- LiBa2O2Br (space group P3m1): r2SCAN+rVV10 density ρ 4.47 g/cm3, energy relative to competing phases 120 meV/atom, E_coh 4.68 eV atom⁻¹
- monoclinic F6FeLi2 (space group #12): r2SCAN+U E_form -2.61 eV atom⁻¹
- TeSeO4 (space group Ima2): r2SCAN volume per atom 15.7 Å^3/atom; vs observed: TeSeO4 (P1): volume = 15.14 Å³/atom (diffraction)
- tetragonal Mg2N2Zn (space group #115): r2SCAN density ρ 3.73 g/cm3, energy relative to competing phases 208 meV/atom, E_coh 3.31 eV atom⁻¹
- orthorhombic LiN4Nb3 (space group #58): r2SCAN E_form -1.33 eV atom⁻¹
- rhombohedral BMnO3 (space group #148): r2SCAN+U compression modulus 162 GPa
- trigonal Cl6Cs2IrLi (space group #164): r2SCAN+rVV10 volume per atom 26.1 Å^3/atom
- orthorhombic EuPdSn (space group #62): r2SCAN density ρ 8.81 g/cm3, E_coh 4.04 eV atom⁻¹, DOS at the Fermi level 0.66 per eV per atom
- monoclinic CoCuO2 (space group #12): r2SCAN+U computed minimum direct energy gap 1.39 eV
- cubic B6HRb (space group #221): r2SCAN compression modulus 128 GPa
- cubic Cu3Fe4O12Tb (space group #204): r2SCAN+U E_form -1.62 eV atom⁻¹
- trigonal Cl4O3Se2 (space group #143): r2SCAN+D4 E_form -0.43 eV atom⁻¹
- tetragonal BaLi2O4Ti (space group #121): HSE06 E_form -2.74 eV atom⁻¹
- orthorhombic Cs2Sb2Zr (space group #72): r2SCAN volume per atom 48.1 Å^3/atom
- EuMoN2 (space group P63/mmc): PBE E_form -0.76 eV atom⁻¹
- cubic LiSnTl (space group #216): r2SCAN density ρ 6.80 g/cm3, energy relative to competing phases 84 meV/atom, E_coh 2.44 eV atom⁻¹, DOS at the Fermi level 0.11 per eV per atom